Simulation summary

At the DFT (PBE) level, SrMg2CaH8 (space group P-3m1) shows a V/N of 16.7 A^3/atom. According to DFT-LDA, Zr2SiPb (space group #31) has a V/N of 20.1 A^3/atom. At the DFT (PBEsol) level, the tantalum niobium oxide TaNbO5 (space group #12) (external pressure of 3 GPa) shows a V/N of 13.6 A^3/atom. Experimentally, unstrained GeSe (Pnma) has a smallest direct gap of 1.15 eV (single crystal, room-temperature absorption). According to PBE0@PBE, α-germanium(II) selenide (space group #62) (-4.5% uniaxial deformation along [001]) has a calculated direct gap Eg,dir of 1.748 eV. Experiment gives unstrained CuAl (C2/m) a band gap of 0 eV (metallic, no gap). According to DFT (PBEsol), η2-CuAl (space group #12) (+2% isotropic strain within the (001) plane) has a calculated E_gap of 0.00 eV. According to SCAN, SnCSi2O8 (space group #5) (-2.25% isotropic strain within the (001) plane) (remark: doubtful: it includes the strain energy of another functional's geometry) has an E(ε) − E(0) of -2.189 meV atom⁻¹. At the DFT (PBEsol) level, GeSnO4 (space group P63mc) shows a V/N of 24.6 A^3/atom. At the rev-vdW-DF2 level, GeBi4Te7 (space group P-3m1) (+2.4% uniaxial strain along [11-20]) shows a directionally averaged hole effective mass (harmonic mean) of 0.081 mₑ, an E(ε) − E(0) of 2.826 meV atom⁻¹ and an axial stress under uniaxial loading (tensile positive) of 1.145 GPa.